First-principles data

Compound; Space group; Case; experiment; Functional; Remark; Result
MnP-type NiSi; -; -; formation enthalpy -89.6 kJ/mol, or -0.464 eV/atom (298 K); GGA-PBE; doubtful: it includes the strain energy of another functional's geometry; E_form -0.5 eV per atom
(100)-oriented Sr2TiSnO6 surface; I4/m, tetragonal; 5.6 Å film; -; r²SCAN; -; ionisation energy 5.6 eV
(001)-oriented Ti2Ag surface; I4/mmm, tetragonal; 5.9 Å film; -; DFT-LDA; -; E_surf 3.0 J m⁻²
hcp Ag; P63/mmc; (0001) surface, 9.6 Å film; Ag (Fm-3m): work function 4.26 eV (pure bulk); r²SCAN; -; vacuum work function 4.4 eV
(11-20)-oriented K4ZnAs2 surface; R-3m, rhombohedral; 11.4 Å film; -; PBE0@PBE; -; calculated band gap Eg 1.8 eV
Sn4S3Se4Te; P3m1, trigonal; As_{S} (site 2 of 3), 16.7% As; -; r2SCAN+D3(BJ); -; near-Fermi-level density of states (DOS, window half-width ≈ 0.4 eV) 0.213 states/eV per atom
TiCrSb2; P-3m1; (10-10) surface, 14.0 Å film; -; r²SCAN; doubtful; "near-Fermi-level density of states (DOS, window half-width ≈ 0.2 eV) 0.439 states/eV per atom; spin polarization near the Fermi level -24.04 %; maximum local spin moment 3.195 μB"
Pb2Ge5Si5; P3m1, trigonal; Bi_{Pb} (site 2 of 2), 1 in 6; -; GGA-PBEsol; -; "lattice parameter a 4.073 angstrom; length of lattice vector c 20.25 angstrom; average bond length at the dopant site (3 nearest neighbors) 2.623 angstrom; relative change in mean atomic volume 0.583 %"
C54 TiSi2; Fddd, orthorhombic; -; volume 14.14 Å³/atom (diffraction); PET-OMat-S (machine-learned potential); -; V/N 14 Å3/atom
CeFe2Si2; I4/mmm, tetragonal; -; a = 3.991, c = 9.881 Å (CeAl2Ga2 type, X-ray diffraction); DFT-LDA; -; "lattice parameter a 3.945 angstrom; length of lattice vector c 9.335 angstrom; ρ 7.040 g/cm^3; mean nearest-neighbour distance 2.403 angstrom; shortest interatomic distance d_min 2.240 angstrom"
HfNbS4; P-3m1; Bi substituting for S (next to 3 Nb), 25% Bi; -; DFT-LDA; -; near-Fermi-level density of states (DOS, window half-width ≈ 0.4 eV) 0.422 states/eV per atom
Pd2GeSi; Pmn21; (100) surface, 5.2 Å film; -; GGA-PBE; -; "mean nearest-neighbour distance 2.438 angstrom; distance between the top and bottom atomic planes of the slab 3.338 angstrom; shortest interatomic distance d_min 2.394 angstrom"
alpha-Al2O3; R-3c; neutral O interstitial, 40-atom cell; undoped Al2O3 (sapphire, R-3c): band gap 9.0 eV; PBE0+D4; -; "calculated largest Eg near the Fermi energy 8.004 eV; calculated HOMO-LUMO energy gap ΔEHL 8.004 eV"
ZrNb2; Fmmm, orthorhombic; -; -; GGA-PBE; -; "lattice parameter a 3.360 angstrom; b 4.930 angstrom; length of lattice vector c 14.20 angstrom; ρ 7.821 g/cm^3; mean nearest-neighbour distance 2.808 angstrom; shortest interatomic distance d_min 2.720 angstrom"
(100)-oriented LaCuOTe surface; P4/nmm, tetragonal; 10.3 Å film; bulk LaCuOTe (P4/nmm): band gap 2.4 eV (powder, optical measurement); GGA-PBEsol; -; calculated smallest direct gap 1.117 eV
NbWS3Te; P3m1, trigonal; neutral W_{Nb}, under +0.8% of biaxial strain in the (0001) plane (on the ordered crystal's own axes), 24-atom cell, from the pure elements; -; SevenNet-l3i5 (machine-learned potential); doubtful: it includes the strain energy of another functional's geometry; formation energy E_f 0.7 eV
RuNiGe2; P2_1, monoclinic; -; -; r2SCAN+rVV10; -; density of states at the Fermi level 0.126 states/eV per atom
(010)-oriented TaNbAsP surface; Imm2, orthorhombic; 6.9 Å film; -; PET-OMAD-S (machine-learned potential); -; E_surf 2.6 J m⁻²
diamond cubic Si; Fd-3m; (111) surface, 6.3 Å film, hydrogen-capped; -; r²SCAN; -; EA 3.4 eV
Na9Sb2P; Immm, orthorhombic; -; -; GGA-PBEsol; -; V/N 24 Å3/atom
CdPSe3; R-3, rhombohedral; S_{P}, 12.5% S; -; rev-vdW-DF2; doubtful: the moment doesn't fit the electron count, so bands are partly filled on this k-mesh; "net magnetic moment of the simulation cell (spin only) 0.749 μB; maximum local spin moment 0.114 μB"
Li3As; P6/mmm, hexagonal; Hg_{Li} (2-fold site), 1 in 24; -; GGA-PBE; -; substitutional energy 1.1 eV
fcc Ir; Fm-3m; (001) surface, 3.8 Å film; -; GGA-PBEsol; -; "mean nearest-neighbour distance 2.577 angstrom; distance between the top and bottom atomic planes of the slab 1.725 angstrom; shortest interatomic distance d_min 2.577 angstrom"
FeCu3Co4Mn4Ni4; I4mm; -; -; PET-OMat-S (machine-learned potential); -; V/N 12 Å3/atom